compound & space group & system & theory & remark & result & experiment \\
\hline
Ti5Te & Cmmm & - & DFT (PBEsol) & without LO-TO splitting & maximum zone-center phonon frequency (no LO-TO splitting) 271 cm⁻¹ & - \\
RbClF & I4/mmm & - & PET-MAD-S 1.6 (machine-learned potential) & - & volume per atom 25 Å^3/atom & - \\
ordered BeHgS$_{0.5}$Te$_{1.5}$ & Pmm2 & - & DFT (PBEsol) & doubtful: the gap is so narrow that the bands may be inverted & directionally averaged hole effective mass (harmonic mean) 0.095 m0 & - \\
ordered BaYAgS$_{2}$Te$_{0.5}$Se$_{0.5}$ & Amm2 & - & r²SCAN+D3(BJ)-ATM & - & mean high-frequency relative permittivity 6.033; orientationally averaged refractive index in the long-wavelength limit 2.456 & - \\
Sc3AlN4 & Pm-3m & +4.5% biaxial strain in the (001) plane, other dimensions held & PET-OMat-S (machine-learned potential) & - & energy difference ΔE with respect to the unstrained lattice 57.84 meV/atom; average in-plane normal stress (+ tensile, − compressive) 16.70 GPa & - \\
ordered Mg$_{0.5}$Cd$_{0.25}$Zn$_{0.25}$O & I$\bar{4}$2m & - & DFT (PBEsol) & - & lattice parameter a 4.718 Å; unit cell dimension c 9.192 Å; crystal density 4.713 g/cm^3; ⟨d$_{NN}$⟩ 2.002 Å & - \\
alpha-SnS & Pnma & -1.5% uniaxial strain along [010] & B3PW91 & - & calculated min. direct gap 2.270 eV & unstrained SnS (orthorhombic, Pnma): smallest direct gap = 1.3 eV (approximate) \\
ordered HgSi$_{0.25}$Ge$_{0.75}$Te & P3m1 & -0.75% (0001) biaxial strain & DFT (PBEsol) & without LO-TO splitting & maximum zone-center phonon frequency (no LO-TO splitting) 230 cm⁻¹ & - \\
SnSi3Ge4 & P3m1 & at 0.5 GPa & DFT (PBEsol) & - & density of states N(E) averaged over approximately E$_{F}$ ± 0.2 eV 0.115 states/eV per atom & - \\
ScGaAl2N4 & Cmmm & - & r²SCAN+rVV10 & - & volume per atom 9 Å^3/atom & - \\
CoLaSi & P4/nmm & - & r2SCAN meta-GGA & - & lowest optical-branch frequency at the BZ center (negative for an imaginary mode) 96.28 cm⁻¹ & - \\
AuAgN$_{4}$Te$_{2}$ & P$\bar{1}$ & - & HSE06+D3(BJ) & - & volume per atom 26 Å^3/atom & - \\
AuPdZr$_{4}$ & I422 & - & EAM (force field) & - & volume per atom 22 Å^3/atom & - \\
Al$_{4}$ZnAs$_{4}$S & R3m & +0.8% (0001) biaxial strain & r2SCAN meta-GGA & - & energy difference ΔE with respect to the unstrained lattice 1.464 meV/atom; average in-plane normal stress (+ tensile, − compressive) 1.301 GPa & - \\
Ga$_{2}$In$_{4}$P$_{3}$Sb$_{3}$ & Pmm2 & - & PET-MAD-S 1.6 (machine-learned potential) & without LO-TO splitting & maximum zone-center phonon frequency (no LO-TO splitting) 322 cm⁻¹ & - \\
Bi$_{2}$Si$_{2}$O$_{7}$ & C2/m & - & PBEsol+D3 & - & calculated min. direct gap 2.381 eV & - \\
ordered In$_{0.75}$Ga$_{0.25}$Te$_{0.5}$Se$_{0.25}$S$_{0.25}$ & Cm & +6.75% shear, axes [001] and [010] & TASK & - & calculated energy gap 1.5 eV & - \\
ordered InAl$_{0.5}$Ga$_{0.5}$BN$_{3}$ & P1 & external pressure of 3 GPa & HISS+SOC & - & calculated min. direct gap 4.032 eV & - \\
Hf$_{3}$SiC & Cmcm & - & DFT-LDA & doubtful: it includes the strain energy of another functional's geometry & enthalpy of formation -0.9 eV atom⁻¹ & - \\
Cs2Rb2HFBr2 & No. 10 & - & EV93 & doubtful & directionally averaged hole effective mass (harmonic mean) 2.753 m0 & - \\
Si$_{3}$C & R$\bar{3}$m & - & DFT (PBEsol) & without LO-TO splitting & maximum zone-center phonon frequency (no LO-TO splitting) 744 cm⁻¹ & - \\
Mn$_{2}$YSi$_{2}$ & I4/mmm & - & HSE06 hybrid DFT & - & calculated energy gap 0.0 eV & - \\
TaWGeSi$_{3}$ & Cm & - & PET-OMAD-S (machine-learned potential) & - & B$_{0}$ 187 GPa & - \\
trigonal silver fulminate (AgNCO) & R-3 & at 8 GPa & DFT (PBEsol) & - & volume per atom 13 Å^3/atom & AgNCO (R-3) at ambient pressure: volume = 16.27 Å³/atom (diffraction) \\
SrSe$_{4}$ & Cmmm & - & r2SCAN meta-GGA & - & density of states N(E) averaged over approximately E$_{F}$ ± 0.2 eV 0.506 states/eV per atom & - \\
PdSrP & P6$_{3}$/mmc & - & HSE06 hybrid DFT & - & volume per atom 22 Å^3/atom & - \\
Ag5Pd & R32 & - & r2SCAN meta-GGA & - & lowest optical-branch frequency at the BZ center (negative for an imaginary mode) 70.33 cm⁻¹ & - \\
wurtzite CdO & P6$_{3}$mc & +3% (10$\bar{1}$0) biaxial strain & r2SCAN meta-GGA & - & volume per atom 16 Å^3/atom & unstrained CdO (Fm-3m): volume = 12.94 Å³/atom (diffraction) \\
YHfPt4Ge2 & P-6m2 & - & HSE06 hybrid DFT & doubtful: it includes the strain energy of another functional's geometry & enthalpy of formation -1.1 eV atom⁻¹ & - \\
VTi$_{3}$Zr$_{2}$O$_{2}$ & Imm2 & - & PET-OMat-S (machine-learned potential) & - & volume per atom 15 Å^3/atom & - \\
Y2Pt6B & Fm-3m & - & HSEsol & - & calculated energy gap 0.0 eV & - \\
D022 VAl3 & I4/mmm & -0.8% uniaxial strain along [100] & r2SCAN meta-GGA & - & volume per atom 14 Å^3/atom & - \\